First-principles data

Compound	Space group	Case	measured	Theory	Remark	Result
NbReS4	R3m	at 1.5 GPa	-	DFT-LDA	-	density of states within about 0.2 eV of the Fermi level 0.640 states/eV per atom; largest spin moment on one atom 0.000 μB
NbSn2S6	P-3m1	at 2 GPa	-	DFT-LDA	-	density of states within about 0.2 eV of the Fermi level 0.279 states/eV per atom
ordered Ta0.6Nb0.4C	R-3m	+1% equibiaxial strain in (0001)	-	r²SCAN	-	density of states within about 0.2 eV of the Fermi level 0.344 states/eV per atom; energy relative to the unstrained cell 4.279 meV/atom; mean in-plane stress, positive in tension 6.132 GPa
rock-salt TiC	-	-	-	DFT-LDA	-	density of states within about 0.2 eV of the Fermi level 0.150 states/eV per atom
CsCl-type IrAl	-	-	-	GGA-PBEsol	doubtful	density of states within about 0.2 eV of the Fermi level 0.234 states/eV per atom
ScTaPb2Ge2 (scandium tantalum lead germanide)	C2	-	-	DFT-LDA	-	density of states within about 0.2 eV of the Fermi level 0.460 states/eV per atom
BeMnN2 (beryllium manganese nitride)	P6_3/mmc	-	-	TPSS	-	density of states within about 0.2 eV of the Fermi level 0.337 states/eV per atom; spin polarisation near the Fermi level 96.38 %; largest spin moment on one atom 1.064 μB
orthorhombic Ti3Sn	-	uniaxial strain ε = -1% along [010]	-	LAK	-	density of states within about 0.2 eV of the Fermi level 0.839 states/eV per atom
PdFe intermetallic	R-3m	-	PdFe (P4/mmm): ordered moment = 3.01 μB (powder, for Fe, neutron diffraction at room temperature)	GGA-PBE	-	density of states within about 0.2 eV of the Fermi level 0.912 states/eV per atom; mean Fermi velocity 3.723 10⁵ m/s; spin polarisation near the Fermi level -69.45 %; largest spin moment on one atom 2.918 μB
face-centered cubic Li	-	-	Li (Im-3m): plasma energy = 6.4 eV (Drude fit to optical data)	AM05	-	density of states within about 0.2 eV of the Fermi level 0.495 states/eV per atom; mean Fermi velocity 7.982 10⁵ m/s; Drude plasma energy (mean over directions) 6.654 eV; resistivity times mean free path, ρλ (mean over directions) 9.391 10⁻¹⁶ Ω m²
Cd3PBi	Pmm2	-	-	GGA-PBEsol	-	density of states within about 0.2 eV of the Fermi level 0.243 states/eV per atom
Mn5Co3 intermetallic	Im-3m	-	-	r2SCAN+rVV10	-	density of states within about 0.2 eV of the Fermi level 0.782 states/eV per atom; spin polarisation near the Fermi level 52.36 %; largest spin moment on one atom 3.566 μB